First-principles data

| Formula | Symmetry | System | Theory | Remark | Result | experiment |
|---|---|---|---|---|---|---|
| HfMoSe2Te2 | P2/m | - | DFT-r2SCAN | - | avg. NN distance at the Mo site (6 neighbors) 2.650 angstrom | - |
| NiAgCu2 | R3m | - | DFT-PBEsol | - | DOS near EF (about ±0.2 eV) 0.542 states/eV per atom; Fermi velocity averaged over the Fermi surface 5.357 10⁵ m/s; polarization-averaged intraband plasma energy 6.067 eV; free-carrier plasma energy in the ab plane 6.198 eV; c-axis Drude plasma frequency 5.797 eV; product of resistivity and electron mean free path, averaged over directions 8.039 10⁻¹⁶ Ω m² | - |
| Pb2CdSeTe2 | I4mm | +1% biaxial strain in the (001) plane | PET-MAD-S 1.6 (machine-learned potential) | - | strain energy 1.909 meV per atom; avg. in-plane stress (+ = tension) 0.945 GPa | - |
| B4 zinc oxide | - | -0.75% biaxial strain in the (0001) plane | DFT-PBE | - | V/N 12.3 Å3/atom | unstrained ZnO (P63mc): volume = 11.90 Å³/atom (298 K, diffraction) |
| ZrHfN2 | P4/mmm | on the lattice of ZrTiN2 | DFT-PBEsol | - | DOS near EF (about ±0.2 eV) 0.273 states/eV per atom; Fermi velocity averaged over the Fermi surface 11.19 10⁵ m/s; GH 204.0 GPa; Hill-averaged Young's modulus 520.3 GPa; second-order elastic constant C11 647.8 GPa; second-order elastic constant C12 363.4 GPa | - |
| Cd2SeTe | P3m1 | - | DFT-PBEsol | - | V/N 30.9 Å3/atom | - |
| Ga | Cmce | +2.4% biaxial strain in the (100) plane | DFT-PBE | - | lattice parameter a 4.505 angstrom; unit cell dimension b 7.944 angstrom; c-axis lattice parameter 4.685 angstrom; volumetric mass density 5.524 g/cm³; mean NN distance 2.576 angstrom; smallest first-neighbour distance of gallium 2.576 angstrom | Ga (A11, Cmce): a = 4.52 Å (293 K, on the paper's own axes); unstrained Ga (Cmce): density = 5.904 g/cm³ (near STP) |
| Ag2CuAl | P4/mmm | at 8 GPa | DFT-PBEsol | - | lattice parameter a 3.925 angstrom; c-axis lattice parameter 3.650 angstrom; volumetric mass density 9.045 g/cm³; mean NN distance 2.680 angstrom; smallest first-neighbour distance of aluminum 2.680 angstrom; first-shell Al bond distance (max.) 2.775 angstrom | - |
| InSbSTe2 | - | sheet | DFT-PBEsol | doubtful | valence band maximum below the vacuum level 5.72 eV | - |
| Mg3S2Se | I4/mmm | - | PET-OMat-S (machine-learned potential) | - | V/N 18.9 Å3/atom | - |
| SnHfSiO6 | P2 | -2% biaxial strain in the (001) plane | MACE-MPA-0 (machine-learned potential) | - | V/N 19.8 Å3/atom | - |
| Mg5Zn3O8 | R3m | -0.5% biaxial strain in the (0001) plane | AM05 | - | calculated band gap 1.91 eV | - |
| Fe2Co3Ni3 | Fmmm | -1.5% uniaxial strain along [010] | PET-OMat-S (machine-learned potential) | - | strain energy 0.845 meV per atom; tension-positive uniaxial stress -1.611 GPa | - |
| B2 nitinol | - | at 7.5 GPa | DFT-PBEsol | - | calculated band gap 0.00 eV | TiNi (austenite, Pm-3m) at ambient pressure: band gap = 0 eV (metallic, no gap) |
| Si2As2O | Cmc2_1 | - | SevenNet-0+D3(BJ) (machine-learned potential) | doubtful: it relaxed to a cell whose proportions differ from the given one's by over 8% | bulk modulus B 30 GPa | - |
| Mg2HgSeTe2 | I-4m2 | - | WC | - | calculated band gap 0.78 eV | - |
| SnS | - | sheet | DFT (LDA) | doubtful: the k-points may have missed a band edge, or a crossing of bands | CBM depth below vacuum 3.38 eV | - |
| MgZn2O3 | R3 | +1.6% biaxial strain in the (0001) plane | MACE-MPA-0 (machine-learned potential) | - | strain energy 3.914 meV per atom; avg. in-plane stress (+ = tension) 3.080 GPa | - |
| FeB-type YNi | - | - | PET-OMAD-S (machine-learned potential) | - | V/N 19.4 Å3/atom | volume = 20.34 Å³/atom (diffraction) |
| Gd2SiWO8 | I-4 | - | SevenNet-0+D3(BJ) (machine-learned potential) | - | V/N 12.1 Å3/atom | - |
| K2Li8TaNbO10 | P1 | +1.6% biaxial strain in the (010) plane | optB86b-vdW | - | hole effective mass (harmonic mean over directions) 2.323 m_e | - |
| Ru3HgC | Pm-3m | on the lattice of Fe3HgC | PET-OMat-S (machine-learned potential) | without LO-TO splitting | maximum zone-center phonon frequency (no LO-TO splitting) 656 1/cm | - |
| Cu2GaAlO4 | Pnnm | -4.5% biaxial strain in the (001) plane | DFT-PBEsol | - | lattice parameter a 4.827 angstrom; unit cell dimension b 10.84 angstrom; c-axis lattice parameter 3.022 angstrom; volumetric mass density 6.042 g/cm³; mean NN distance 1.802 angstrom; smallest first-neighbour distance of gallium 1.914 angstrom | - |
| WTaSe3Te | P3m1 | - | r2SCAN+rVV10 | - | DOS near EF (about ±0.2 eV) 0.489 states/eV per atom | - |